DFT-PBE run on karelianite (divanadium trioxide) finished: magnetic moment = 0.45 μB/atom
DFT-PBE run on CdCl2-type cobaltous chloride (R-3m, no. 166), 2D sheet, N = 2 layers finished: magnetic moment = 1.00 μB/atom
DFT-r2SCAN run on VNbO4 (I-4m2, no. 119), (100) surface, film 3.9 angstroms in thickness finished: magnetic moment = 0.33 μB/atom
DFT-PBE run on FeCoNi (Imm2, no. 44) finished: magnetic moment = 1.61 μB/atom [observed: Fe0.3333Co0.3333Ni0.3333 (alloy, Fm-3m): saturation moment per atom 1.7 μB (5 K, SQUID magnetometry)]
DFT (LDA) run on CoPtCu5 (Cm, no. 8), (010) surface, film 6.5 angstroms in thickness finished: magnetic moment = 0.24 μB/atom
DFT-PBEsol run on FeCoB (Ima2, no. 46), (010) surface, film 7.5 angstroms in thickness finished: magnetic moment = 1.04 μB/atom
DFT (LDA) run on CrPSe4 (C2/m, no. 12), 2D sheet, N = 2 layers finished: magnetic moment = 0.49 μB/atom
DFT-PBE run on ordered W0.5Mo0.5VO5 (P-4, no. 81) finished: magnetic moment = 0.14 μB/atom
vdW-DF2 run on nickel (Ni), thin film exposing the (0001) face, thickness ≈ 10 Å, Cu substituted for the outermost Ni finished: magnetic moment = 0.32 μB/atom
DFT-PBE run on Hf2MnAs2 (Cm, no. 8) finished: magnetic moment = 0.44 μB/atom
DFT-PBE run on CoNiCu (I4mm, no. 107) finished: magnetic moment = 0.73 μB/atom
DFT-r2SCAN run on Fe3Sn (P6_3/mmc, no. 194), (0001) surface, film 4.3 angstroms in thickness finished: magnetic moment = 2.05 μB/atom
DFT-PBE run on Pt3Ni4 (C2/m, no. 12), (100) surface, film 16.0 angstroms in thickness finished: magnetic moment = 0.57 μB/atom
RPBE run on Hf2CrN3 (P-3m1, no. 164), (10-10) surface, film 11.0 angstroms in thickness finished: magnetic moment = 0.21 μB/atom
DFT-PBE run on GdPt3 (Pm-3m, no. 221) finished: magnetic moment = 1.76 μB/atom
WC run on Fe2Pt3Ni (P2/m, no. 10) finished: magnetic moment = 1.29 μB/atom